Simulation summary

| crystal | symmetry | system | lab value | method | remark | result |
|---|---|---|---|---|---|---|
| titanium mononitride | - | - | a = 4.24 Å (cubic, 298 K), density 5.43 g/cm³ (theoretical density) | DFT (PBEsol) | - | cell length a 4.206 angstrom; volumetric mass density 5.524 g/cm^3; ⟨d_NN⟩ 2.103 angstrom; average distance between Ti and its 6 nearest neighbours 2.103 angstrom |
| ScInAlN3 | P3m1 | +3% uniaxial strain along [0001] | - | GW (G₀W₀@PBEsol) | - | calculated min. direct gap 3.262 eV |
| 6H-silicon carbide | P6_3mc, No. 186 | -1.5% strain applied along the [0001] axis | unstrained SiC (6H, P63mc): electron mass 0.61 m_e | GFN1-xTB (tight binding) | - | effective mass of electrons 0.61 m_0 |
| Ti2AlC MAX phase | P6_3/mmc, No. 194 | (0001) in-plane biaxial strain of +1% | - | DFT (PBEsol) | - | average DOS within approximately ±0.2 eV of the Fermi level 0.331 states/eV per atom; strain energy E_s 2.960 meV per atom; average in-plane stress (tensile positive) 3.440 GPa |
| cadmium zirconate | R-3, No. 148 | - | - | DFT (PBEsol) | - | volumetric mass density 6.337 g/cm^3; ⟨d_NN⟩ 2.085 angstrom; cell length a 5.545 angstrom; unit cell dimension c 14.86 angstrom; mean bond length between the Zr site and its 6 nearest neighbours 2.109 angstrom |
| AuCu3-type LaPd3 | - | - | - | DFT (LDA) | doubtful | Fermi velocity averaged over the Fermi surface 7.393 10⁵ m/s |
| ScGaN2 | R-3m | - | - | DFT (LDA) | - | E_form -1.31 eV per atom |
| galena (lead sulphide) | Fm-3m, No. 225 | pressurized to 1.5 GPa | PbS (Fm-3m) at ambient pressure: volume 26.15 Å³/atom (diffraction) | LAK | - | cell volume per atom 27.3 Å³/atom |
| hexagonal close-packed rhenium | - | pressurized to 5 GPa | - | rev-vdW-DF2 | doubtful | Fermi velocity averaged over the Fermi surface 5.127 10⁵ m/s |
| rocksalt hafnium mononitride | Fm-3m, No. 225 | -3.6% biaxial strain in (110), no Poisson relaxation | unstrained HfN (cubic, Fm-3m): resistivity 33 μΩ cm (298 K) | DFT (PBEsol) | - | ρ(300 K) 8.4 μΩ cm |
| rutile MgF2 | P42/mnm | - | band gap 12.4 eV (reflectance) | WC | - | calculated min. direct gap 6.932 eV |
| tetragonal silicon disulfide | - | - | volume 21.34 Å³/atom (diffraction) | DFT (r2SCAN) | - | cell volume per atom 22.3 Å³/atom |
| TaNbC | P3m1 | - | - | PET-OMat-S (machine-learned potential) | - | lowest optical-branch frequency at the BZ center (negative for an imaginary mode) 140.0 cm-1 |
| aluminum nitride | - | (0001) in-plane biaxial strain of -2% | - | WC | - | effective mass of electrons 0.31 m_0 |
| rocksalt magnesium selenide | Fm-3m, No. 225 | - | a = 5.45 Å (rock-salt, 298 K), density 4.21 g/cm³ (rock salt) | DFT (PBEsol) | - | cell length a 5.450 angstrom; volumetric mass density 4.239 g/cm^3; ⟨d_NN⟩ 2.725 angstrom; min. NN distance for Mg 2.725 angstrom |
| layered lithium cobaltate | R-3m, No. 166 | - | volume 8.06 Å³/atom (diffraction) | DFT (r2SCAN) | - | cell volume per atom 8.1 Å³/atom |
| AlB2-type YB2 | P6/mmm | -0.75% biaxial strain in the (10-10) plane | unstrained YB2 (AlB2 type, P6/mmm): c = 3.838 Å, density 5.05 g/cm³ (calculated from lattice parameters) | DFT (PBEsol) | - | unit cell dimension c 3.792 angstrom; volumetric mass density 5.236 g/cm^3; ⟨d_NN⟩ 2.143 angstrom; shortest B–neighbor distance in the first coordination shell 1.878 angstrom; longest B bond length in the first coordination shell 1.902 angstrom; strain component in the direction normal to (10-10) 0.275 % |
| antifluorite Li2S | Fm-3m | at 5 GPa | - | DFT (PBE) | - | isotropic Poisson ratio (VRH) 0.236; speed of sound (longitudinal, polycrystalline) 7.798 km s⁻¹; v_t (polycrystal) 4.582 km s⁻¹; Θ_D (elastic) 626.7 K |
| table salt | - | - | a = 5.63 Å (NaCl type, 298 K), density 2.16 g/cm³ (halite, 298 K) | DFT (PBEsol) | - | cell length a 5.595 angstrom; volumetric mass density 2.217 g/cm^3; ⟨d_NN⟩ 2.797 angstrom; shortest Cl–neighbor distance in the first coordination shell 2.797 angstrom; longest Cl bond length in the first coordination shell 2.797 angstrom |
| Ca2SO | P4/mmm, No. 123 | - | - | PET-OMAD-S (machine-learned potential) | doubtful: the cell and its end members may not have kept one structure | E_mix (ref. CaS and CaO, both Fm-3m) 276.4 meV per atom |
| TiWMoAl | F-43m, No. 216 | - | - | DFT (r2SCAN) | - | cell volume per atom 15.5 Å³/atom |
| bcc sodium | - | pressurized to 8 GPa | Na (Im-3m) at ambient pressure: bulk modulus 6.8 GPa (300 K) | DFT (LDA) | - | bulk modulus B_0 35 GPa |
| Ba2SrHg3 | P-3m1, No. 164 | - | - | DFT (LDA) | - | average DOS within approximately ±0.4 eV of the Fermi level 0.676 states/eV per atom; E_mix (ref. SrHg and BaHg, both Pm-3m) 3.410 meV per atom |
| hcp hafnium | P6_3/mmc, No. 194 | - | resistivity 35.1 μΩ cm (hcp, 298 K) | DFT (r2SCAN) | - | ρ(300 K) 27.4 μΩ cm |